When Ag2ZnSiS2TeSe (Cm) is calculated with r2SCAN-L, the volume is 23.9 Å3/atom.

We ran SevenNet-l3i5 (machine-learned potential) on PbTe (lead(II) telluride) (P63/mmc) (+1.6% [11-20] uniaxial strain) and found that its volume is 35.7 Å3/atom. In the lab, unstrained PbTe (Fm-3m) shows a volume of 33.36 Å³/atom (120 K, diffraction).

When BaMgSO (Cmcm) is calculated with HSE06, the volume is 20.4 Å3/atom.

When CdZn2STe2 (C222) is calculated with SOGGA, the volume is 23.6 Å3/atom.

We ran HSE06 on Li2MgCdAs2 (P-4m2) and found that its volume is 20.1 Å3/atom.

When ZB indium(III) phosphide is calculated with LDA, the volume is 25.1 Å3/atom. In experiments on it, the volume is 25.41 Å³/atom (diffraction).

When Ba7CaCd2 (P1) is calculated with r2SCAN+D3(BJ), the volume is 49.9 Å3/atom.

We ran HSE06+D3(BJ) on TaWCSe2 (P3m1) and found that its volume is 15.6 Å3/atom.

When TaAg3 (P-6m2) is calculated with r²SCAN, the volume is 17.4 Å3/atom.

We ran HSE06 on Cs2VI3F (Immm) and found that its volume is 37.6 Å3/atom.

We ran PBEsol on WRu2Ge (P4/mmm) and found that its volume is 13.9 Å3/atom.

When Rb2GeF4Br2 (I4/mmm) ((100)-plane biaxial strain: +2.25%) is calculated with r²SCAN, the volume is 25.8 Å3/atom.

We ran TPSS on α-diplatinum silicide and found that its volume is 15.5 Å3/atom. When Pt2Si (I4/mmm) is measured, the volume is 15.49 Å³/atom (diffraction).

We ran EAM (force field) on CoNi2Ag (R-3m) and found that its volume is 12.9 Å3/atom.

When BaSi2 (barium silicide) (I41/amd) is calculated with WC, the volume is 24.9 Å3/atom. In experiments on BaSi2 (P-3m1), the volume is 25.20 Å³/atom (diffraction).

We ran SCAN+rVV10 on InGa3S4Te2 (P1) and found that its volume is 26.3 Å3/atom.